Computed values

We ran r2SCAN+SOC on the (100) surface of Mg3Zn2HgO6 (C2) (14.7 Å film) and found that its calculated energy band gap is 1.59 eV.
We ran HSE06@PBE on a 2D sheet of CdI2-type HfSe2 (2-layer) and found that its calculated energy band gap is 1.20 eV. When bulk HfSe2 (1T octahedral layered, P-3m1) is measured, the band gap is 1.13 eV.
We ran PBEsol on the (11-20) surface of AuAg3 (R-3m) (4.3 Å film) and found that its average distance from each atom to its closest neighbor is 2.796 Å, its slab thickness d between the centres of the outermost atoms is 2.788 Å and its shortest nearest-neighbor distance is 2.758 Å.
We ran SCAN on O(N) in layered hexagonal AlN (1-in-24 replacement) (remark: doubtful) and found that its total spin magnetic moment of the cell is 0.259 μB and its largest atomic spin magnetic moment is 0.007 μB.
When Li2O (Fm-3m) is calculated with r2SCAN, the unit cell dimension a is 4.564 Å, the mass per unit volume is 2.088 g/cc, the average distance from each atom to its closest neighbor is 1.976 Å and the shortest nearest-neighbor distance is 1.976 Å. Measurements on it find a = 4.61 Å (300 K, neutron diffraction) and a density of 2013 kg/m³ (298 K).
We ran PET-OMAD-S+D3(BJ) (machine-learned potential) on InGaSSe (Cm) and found that its mean atomic volume is 23.6 Å^3/atom.
We ran HSE06@PBE on a (11-20)-oriented surface of trigonal indium aluminum arsenide (In2AlAs3) (P3m1) (6.3 Å slab) and found that its calculated energy band gap is 0.96 eV.
When monoclinic MgSiO3 (C2/m) is calculated with PBE (remark: without LO-TO splitting), the maximum zone-center phonon frequency (no LO-TO splitting) is 1006 cm^-1. As measured, MgSiO3 (R-3) has a highest zone-centre phonon of 802 cm⁻¹ (powder, 293 K, Raman spectroscopy).
We ran PBE+D3(BJ)-ATM on Ti substituting for Hf in 1T-HfS2 (P-3m1) (1 in 9) and found that its substitution energy E_sub is 0.97 eV.
We ran PBE on InAlO3 (R32) and found that its static k value is 13.9.
We ran PBEsol on hexagonal Zn-Ag compound Zn7Ag (P-6m2) and found that its mean density of states in a window of roughly ±0.4 eV centred on EF is 0.190 states/eV per atom.
We ran LDA on orthorhombic zirconium scandium ruthenium phosphide (Zr2ScRu3P3) (Amm2) and found that its mean density of states in a window of roughly ±0.4 eV centred on EF is 0.513 states/eV per atom and its ΔE_mix vs. P-62m ScRuP and P-62m ZrRuP is 6.357 meV/atom.
When Al(Ge) (4-fold site) in spinel Ge3N4 (1-in-12 replacement) is calculated with PBE, the total spin magnetic moment of the cell is 0.987 μB and the largest atomic spin magnetic moment is 0.115 μB.
When neutral V(Al) in cubic ordered AlSb0.75P0.25 (P-43m) (32-atom supercell, elemental reference states) is calculated with PBE (remark: doubtful: it includes the strain energy of another functional's geometry), the defect formation energy is 2.13 eV.
We ran PBEsol on the (010) surface of SnGe4Te5 (Cm) (4.2 Å film) and found that its average distance from each atom to its closest neighbor is 2.778 Å, its slab thickness d between the centres of the outermost atoms is 2.357 Å and its shortest nearest-neighbor distance is 2.755 Å.
When a neutral Te vacancy (next to 4 Cd) in MgCd4Se3Te2 (Cm) (30-atom cell, from the pure elements) is calculated with r2SCAN, the defect formation energy is 2.67 eV.